First-principles data

Crystal & Symmetry & System & Method & Theoretical bandgap [eV] & experiment \\
\hline
Bi$_{3}$AsSe$_{6}$ & No. 160 & - & HSEsol & 0.5 & - \\
Ta$_{4}$CN$_{3}$ & No. 6 & - & HSE & 0.0 & - \\
MgLa$_{3}$Y$_{2}$ & No. 123 & - & HSE & 0.0 & - \\
Ag$_{3}$AuSe$_{2}$ & No. 155 & - & HSE & 0.6 & Ag3AuSe2 (I4132): band gap 0.9 eV (powder, diffuse reflectance) \\
RbCdYBr$_{5}$Cl & No. 1 & uniaxial ε_[001] = +2%, ε$_{⊥}$ = 0 & DD-PBE0 & 6.2 & - \\
Hf$_{3}$SiO$_{8}$ & No. 121 & - & DSH & 7.6 & - \\
CSe & Pnma & at 0.5 GPa & HSE06+D3 & 3.9 & - \\
CaF$_{2}$ (calcium difluoride) & No. 136 & - & HSE & 9.0 & CaF2 (Fm-3m): band gap 12.1 eV \\